Comparing methods with experiment: transverse speed of sound

bcc Cr. Calculations give 4.116 km/s with DFT (PBE), 4.28 km/s with r2SCAN meta-GGA and 4.164 km/s with DFT (PBEsol). Experiment gives 4005 m/s, or 4.005 km/s (293 K), 4.03 km/s (isotropic), 3980 m/s, or 3.98 km/s (A2 (bcc), 323 K) and 4000 m/s, or 4 km/s (polycrystal).

LiBaF3 (Pm-3m). Calculations give 2.973 km/s with DFT (PBEsol), 3.05 km/s with r2SCAN meta-GGA and 2.735 km/s with SevenNet-0+D3(BJ) (machine-learned potential). Measurements give 2.956 km/s (cubic, 293 K, Hill average of single-crystal elastic constants, ultrasonic pulse).

Au (Fm-3m). Calculations give 1.023 km/s with DFT (PBE), 1.121 km/s with DFT (PBEsol) and 1.11 km/s with vdW-DF-cx. In the lab it is 1.2 km/s (approximate), 1.19 km/s (polycrystal), 1220 m/s, or 1.22 km/s and 1.194 km/s.

Tl2AgI3 (R-3). Calculations give 1.12 km/s with r2SCAN+rVV10. Measurements give 1.138 km/s (polycrystal, 96% dense, 300 K, pulse-echo).

rhombohedral Bi (R-3m). Calculations give 1.072 km/s with DFT (PBE), 1.203 km/s with DFT (PBEsol) and 1.38 km/s with DFT-LDA. In the lab it is 1.1 km/s (polycrystal, 293 K).

alpha-CsCl (Pm-3m). Calculations give 1.66 km/s with r2SCAN meta-GGA, 1.41 km/s with DFT (PBE) and 1.614 km/s with DFT (PBEsol). Measurements give 1.585 km/s (CsCl structure, polycrystal, derived from elastic constants and density, VRH average) and 1.594 km/s (CsCl type, 286 K, Hill average from single-crystal constants, ultrasonic pulse).

chalcopyrite-type ZnSnSb2. Calculations give 2.035 km/s with DFT (PBEsol), 2.135 km/s with DFT-LDA and 2.036 km/s with DFT (PBE). In the lab it is 2.3 km/s (corrected for porosity, at room temperature, by ultrasonic pulse echo, on a sintered polycrystal of 85% density) and 2.302 km/s (polycrystal, 295 K, ultrasonic pulse echo).

B1 LiCl. Calculations give 3.313 km/s with DFT (PBEsol), 3.463 km/s with DFT-LDA and 3.37 km/s with r2SCAN meta-GGA. Experiment gives 3.052 km/s (rock salt, 295 K, Hill average of single-crystal constants, ultrasonic pulse), 3.058 km/s (NaCl structure, polycrystal, derived from elastic constants and density, VRH average), 3.046 km/s (rock salt, 295 K, Hill average of single-crystal constants, ultrasonic pulse) and 3.06 km/s (at 298 K).

RbF (Fm-3m). Calculations give 1.973 km/s with DFT-LDA, 1.932 km/s with SCAN and 1.916 km/s with PBE+D4. In the lab it is 1.828 km/s (rock salt, 295 K, Hill average of single-crystal constants, ultrasonic pulse).

cubic SrF2. Calculations give 2.848 km/s with PET-OMAD-S (machine-learned potential), 2.815 km/s with DFT (PBEsol) and 2.77 km/s with DFT (PBE). In the lab it is 2.845 km/s (300 K, Hill average of single-crystal elastic constants) and 2.852 km/s (260 K, Hill average of single-crystal elastic constants).

alpha-TeO2. Calculations give 1.86 km/s with r2SCAN meta-GGA. Experiment gives 0.617 km/s (slow shear mode), 0.62 km/s (slow shear wave) and 616 m/s, or 0.616 km/s (paratellurite, single crystal, slow shear mode, minimum over propagation directions).

C54-TiSi2. Calculations give 5.44 km/s with r2SCAN meta-GGA, 5.063 km/s with PET-OMat-S (machine-learned potential) and 5.369 km/s with DFT (PBEsol). Experiment gives 5.34 km/s (at room temperature, from the elastic constants, on a single crystal) and 5.345 km/s (single crystal, Hill average of Nakamura's measured single-crystal elastic constants).

cubic Y2O3. Calculations give 3.556 km/s with DFT (PBE), 3.58 km/s with DFT-LDA and 3.55 km/s with DFT (PBEsol). In the lab it is 3.712 km/s (polycrystal, 99.7% dense, ultrasonic).

chalcopyrite CuInTe2. Calculations give 1.8 km/s with PBE+D3, 1.89 km/s with DFT-LDA and 1.847 km/s with DFT (PBEsol). Experiment gives 1.85 km/s (at room temperature, by ultrasonic pulse-echo, on a polycrystal) and 1.853 km/s (polycrystal, 295 K, ultrasonic pulse-echo).

bixbyite Ho2O3. Calculations give 2.85 km/s with r2SCAN meta-GGA. In the lab it is 2.793 km/s (Mn2O3 type, polycrystal, 298 K, resonance).

Ca3Fe2Si3O12 (Ia-3d). Calculations give 4.78 km/s with r2SCAN+U. Measurements give 4.85 km/s (andradite (garnet)).